First-principles data

Experimentally, NbSb2 (C2/m) has a volume of 22.25 Å³/atom (130 K, diffraction). According to r2SCAN, niobium diantimonide [No. 12] has a volume of 22.9 A^3/atom.
At the r²SCAN+rVV10 level, CeCuF₆ [No. 12] shows a volume of 17.1 A^3/atom.
According to rev-vdW-DF2, aluminum monotelluride [No. 194] has a volume of 31.4 A^3/atom.
At the r2SCAN level, Zr6RuSi2 [I4/m] shows a volume of 19.6 A^3/atom.